DFT results

TiAuCuZn (F-43m)
functional: DFT-LDA
average volume per atom: 14.0 Å³ per atom

YTi2Al6 (P6/mmm)
functional: HSE
average volume per atom: 17.4 Å³ per atom

BeMgSe2 (P-4m2)
functional: GGA-PBEsol
average volume per atom: 21.2 Å³ per atom

TiW2 (Cmme)
functional: GGA-PBEsol
average volume per atom: 15.9 Å³ per atom

BaCdCuAs2 (I-4m2)
functional: HSE
average volume per atom: 23.5 Å³ per atom

TiRh3 (Pm-3m), +1.5% strain applied along the [001] axis
functional: rMS-RPBEl
average volume per atom: 14.1 Å³ per atom
expt.: unstrained TiRh3 (Pm-3m): volume 13.96 Å³/atom (diffraction)

Ag2CuSbS4 (I-42m)
functional: DFT-LDA
average volume per atom: 21.1 Å³ per atom

CaCuRuGe2 (I-4m2)
functional: HSE
average volume per atom: 17.6 Å³ per atom

Mg2YCo2 (I4/mmm)
functional: HSE
average volume per atom: 20.2 Å³ per atom

RbLuIn2I6 (R3)
functional: r²SCAN
average volume per atom: 47.6 Å³ per atom

CsLiTeCl6 (P312), at 4 GPa
functional: PET-MAD-S 1.6 (machine-learned potential)
average volume per atom: 27.1 Å³ per atom

C54 TiGe2 (Fddd), -0.5% biaxial strain in the (001) plane
functional: HSE
average volume per atom: 15.6 Å³ per atom
expt.: unstrained TiGe2 (Fddd): volume 15.97 Å³/atom (diffraction)

ordered CuLuS0.5Te1.5 (C2)
functional: GGA-PBEsol
average volume per atom: 23.7 Å³ per atom

Ba3Ti2O7 (Fmm2), -1.5% uniaxial strain along [010]
functional: r²SCAN+D3(BJ)+SOC
average volume per atom: 14.1 Å³ per atom

Zr2SSeTe2 (P3m1), +1.6% uniaxial strain along [11-20]
functional: HSE06+D3(BJ)
average volume per atom: 25.5 Å³ per atom

CaPd2Sn (R-3m), +1.5% strain applied along the [1-100] axis
functional: r²SCAN
average volume per atom: 21.4 Å³ per atom

ordered In0.2Ga0.6Al0.2Sb (R3m)
functional: r²SCAN
average volume per atom: 30.2 Å³ per atom

NiO2 (P63mc)
functional: optB86b-vdW+U
average volume per atom: 9.6 Å³ per atom

Ag2ZnPbS4 (I-4), under biaxial strain of -1.5% in the (001) plane
functional: PET-OMat-S (machine-learned potential)
average volume per atom: 24.1 Å³ per atom

KTaO3 (Pm-3m), +1.5% uniaxial strain along [110]
functional: DFT-LDA
average volume per atom: 12.4 Å³ per atom
expt.: unstrained KTaO3 (Pm-3m): volume 12.69 Å³/atom (298 K, diffraction)

VAu5 (P2/m)
functional: HSEsol
average volume per atom: 16.8 Å³ per atom

ordered V3Sn0.5Ge0.5 (Pm-3)
functional: AM05
average volume per atom: 13.8 Å³ per atom

8H-zinc monosulfide
functional: Stillinger-Weber (force field)
average volume per atom: 19.7 Å³ per atom
expt.: volume 19.71 Å³/atom (8-layer polytype, diffraction)

SrAl2C2 (P-3m1), under biaxial strain of +0.5% in the (0001) plane
functional: GGA-PBEsol
average volume per atom: 14.0 Å³ per atom